DFT results

* Ru2Mg3La3 (C2/m): r2SCAN cell volume per atom 25.8 Å³ per atom
* ZnAlAsTe (R3m): r2SCAN+rVV10 cell volume per atom 25.2 Å³ per atom
* Bi2SeS2 (R-3m): HSE06 cell volume per atom 29.9 Å³ per atom
* Ag2BaSiS4 (I-42m): r2SCAN cell volume per atom 23.1 Å³ per atom
* CuSbSe (Pnma): r2SCAN+rVV10 cell volume per atom 24.4 Å³ per atom
* nickel perchlorate (R-3): rev-vdW-DF2 cell volume per atom 12.9 Å³ per atom
* B2 barium sulfide: r2SCAN+rVV10 cell volume per atom 27.7 Å³ per atom [observed: BaS (Fm-3m): volume 32.58 Å³/atom (diffraction)]
* Cs4PrSc3P8S28 (C2): HSEsol cell volume per atom 26.7 Å³ per atom
* Bi15Mg32NbO72 (P3): r2SCAN cell volume per atom 11.4 Å³ per atom
* AgMgAcP2 (P3m1): r2SCAN cell volume per atom 23.5 Å³ per atom
* ordered In0.5Ga0.5AlO3 (C2/m): r2SCAN+rVV10 cell volume per atom 10.6 Å³ per atom
* La4Se2Br3 (P-3m1): r2SCAN+rVV10 cell volume per atom 30.3 Å³ per atom
* Ti8C5 (R-3m): r2SCAN cell volume per atom 12.4 Å³ per atom
* AlZnNa2F7 weberite: r2SCAN cell volume per atom 11.9 Å³ per atom [observed: volume 11.93 Å³/atom (diffraction)]
* Pt8Lu (I4/mmm): r2SCAN cell volume per atom 15.9 Å³ per atom
* Al15BiAs16S48 (Cm): optB86b-vdW cell volume per atom 21.8 Å³ per atom
* luzonite-type In0.75Ga0.25As (P-43m): HSE06 cell volume per atom 27.0 Å³ per atom
* WLuN2 (Pnma): r2SCAN cell volume per atom 11.5 Å³ per atom
* Hf5Si4 (P4_12_12): OFR2 cell volume per atom 17.5 Å³ per atom
* ZrTe2S (P2_1/m): rev-vdW-DF2 cell volume per atom 27.2 Å³ per atom
* Ca2MgCu2 (C2/c): r2SCAN cell volume per atom 23.1 Å³ per atom
* UFeRh2 (P4/mmm): r2SCAN cell volume per atom 15.8 Å³ per atom
* Al2Mo3C (P4_132): r2SCAN+rVV10 cell volume per atom 13.3 Å³ per atom
* Y2SiTe (Cmcm): HSE06 cell volume per atom 25.1 Å³ per atom